PET-OMat-S+D3(BJ) (machine-learned potential) run on Sb2STe2 [R3m], at 1.5 GPa finished: volume per atom = 27.9 A^3/atom
DFT (PBEsol) run on Ni4Pt [C2/m, monoclinic], collinear AFM, moments changing sign from one (010) plane to the next finished: volume per atom = 11.4 A^3/atom
PET-MAD-S 1.6 (machine-learned potential) run on rock-salt CaSe, under uniaxial strain of +1.2% in the [111] direction finished: volume per atom = 26.4 A^3/atom
MACE-MPA-0 (machine-learned potential) run on ordered Sn0.5Si0.5O2 [F-43m, cubic] finished: volume per atom = 22.9 A^3/atom
PET-OMat-S (machine-learned potential) run on Si5C3Ge2 [Cm], +2.4% uniaxial strain along [001] finished: volume per atom = 14.3 A^3/atom
PET-MAD-S 1.6 (machine-learned potential) run on GaCd2CuS4 [I-42m, tetragonal], ε_biax = -1.2% in the (100) plane finished: volume per atom = 21.7 A^3/atom
PET-OMAD-S (machine-learned potential) run on TaHfC2 [R3m, rhombohedral] finished: volume per atom = 14.7 A^3/atom
DFT (PBE) run on ordered Ba0.5Ca0.5HfO3 [Pmm2, orthorhombic], under 4 GPa finished: volume per atom = 13.9 A^3/atom
rigid-ion Morse (force field) run on ordered Ba0.5Sr0.5TiO3 [P4/mmm, tetragonal], under uniaxial strain of -0.75% in the [001] direction finished: volume per atom = 12.4 A^3/atom
r²SCAN+D3(BJ) run on W3NbS8 [Pm, monoclinic] finished: volume per atom = 18.5 A^3/atom
DFT (PBE) run on Al3Sc2CuO8 [P1, triclinic] finished: volume per atom = 10.9 A^3/atom
rev-vdW-DF2 run on WSeTe [P-6m2] finished: volume per atom = 23.0 A^3/atom
DFT-LDA run on KH2PO3S [Cm, monoclinic] finished: volume per atom = 13.2 A^3/atom [observed: volume = 14.40 Å³/atom (293 K, diffraction)]
PET-OMat-S (machine-learned potential) run on Al6N5P [Cm, monoclinic] finished: volume per atom = 12.0 A^3/atom
DFT (PBEsol) run on CsCl-type AlRh, under 7.5 GPa finished: volume per atom = 12.7 A^3/atom
PBE+D3(BJ) run on ordered TiS0.5Se1.5 [P3m1, trigonal] finished: volume per atom = 19.9 A^3/atom